Within DFT (PBE), ideal beta-cristobalite silica (at 1.5 GPa) is found to have a theoretical band gap of 5.41 eV. Experimentally, SiO2 (amorphous, fused silica) at ambient pressure has a band gap of 9.0 eV (298 K).
Within DFT (PBEsol), CdSnSSe (P4/mmm) (at 4 GPa) is found to have a theoretical band gap of 0.00 eV.
Co$_{3}$NiFe$_{4}$ (Im$\bar{3}$m) (uniaxially strained by -4.5% along [001]) was studied in r2SCAN meta-GGA, where its theoretical band gap equals 0.00 eV.
Within optB88-vdW, ordered PtS$_{0.5}$Se$_{0.5}$Te (Pm) (-1% (001) biaxial strain) is found to have a theoretical band gap of 0.00 eV.
Within PBEsol+D3(BJ), In$_{4}$NP$_{3}$ (R3m) is found to have a theoretical band gap of 0.00 eV.
HfSi$_{5}$N$_{8}$ (Pm) was studied in HSE06@PBE, where its theoretical band gap equals 4.36 eV.
barium titanate (P4mm) (same cell size and shape as PbTiO$_{3}$) was studied in HSE06 hybrid DFT, where its theoretical band gap equals 3.46 eV. As measured, BaTiO3 (P4mm) has a band gap of 3.3 eV (n-type).
Within HSE06 hybrid DFT, LiH$_{2}$OCl (Cmcm) (+0.75% (100) biaxial strain) is found to have a theoretical band gap of 6.78 eV.
Within PBEsol0, ordered Cd$_{0.5}$Zn$_{0.5}$O (R3m) (-1% (0001) biaxial strain) is found to have a theoretical band gap of 1.92 eV.
Within PBE0@PBE, zinc tantalate (P4$_{2}$/mnm) (uniaxial strain ∥ [110]: -2.4%, transverse dimensions constant) is found to have a theoretical band gap of 5.39 eV. Experimentally, unstrained ZnTa2O6 (Pbcn) has a band gap of 4.36 eV.
Ta2O5 (Pmm2) (-0.5% uniaxial strain along [100]) was studied in DFT (PBEsol), where its theoretical band gap equals 1.79 eV. In the lab, unstrained Ta2O5 (phase not stated) shows a band gap of 4.0 eV.
K$_{5}$CuSb$_{2}$ (R$\bar{3}$m) (+2.4% (0001) biaxial strain, out-of-plane dimension fixed) was studied in PBEsol0, where its theoretical band gap equals 1.94 eV.
Within DFT (PBE), rock-salt sodium chloride (Fm$\bar{3}$m) (at 3 GPa) is found to have a theoretical band gap of 5.44 eV. When NaCl (Fm-3m) at ambient pressure is measured, the band gap is 8.75 eV (at an uncertain temperature).
Within r2SCAN meta-GGA, InGa$_{2}$P$_{2}$Sb (Imm2) is found to have a theoretical band gap of 0.43 eV.
Mg$_{3}$SSe$_{2}$ (P3m1) was studied in GW (G0W0@PBE), where its theoretical band gap equals 3.95 eV.
Within DFT (PBEsol), Cs2CuAsCl6 (Fm-3m) (on the lattice of Cs2CuAsBr6) is found to have a theoretical band gap of 0.67 eV.
A 2D sheet of antimony telluride (uniaxial ε = -1.6% along the shortest lattice translation) was studied in HSE06@PBE, where its theoretical band gap equals 1.06 eV.
Within r2SCAN meta-GGA, cubic perovskite KSnI3 (Pm-3m) is found to have a theoretical band gap of 0.40 eV.
Within DFT (PBEsol), HfZrCN (P21/m) (+1.12% shear strain between [100] and [010]) is found to have a theoretical band gap of 0.00 eV.
Within r2SCAN meta-GGA, ZrWN$_{2}$ (P4/mmm) is found to have a theoretical band gap of 0.00 eV.
ordered W$_{0.5}$Mo$_{0.5}$S$_{1.5}$Se$_{0.5}$ (P3m1) (at 3 GPa) was studied in PBE0@PBE, where its theoretical band gap equals 1.65 eV.
MnFePd3Ni3 (P-4m2) was studied in vdW-DF2, where its theoretical band gap equals 0.00 eV.
Within PBE0, Mg2TiSiO6 (R3) is found to have a theoretical band gap of 5.90 eV.
Ag3YBr6 (Fm-3m) was studied in MS2, where its theoretical band gap equals 0.46 eV.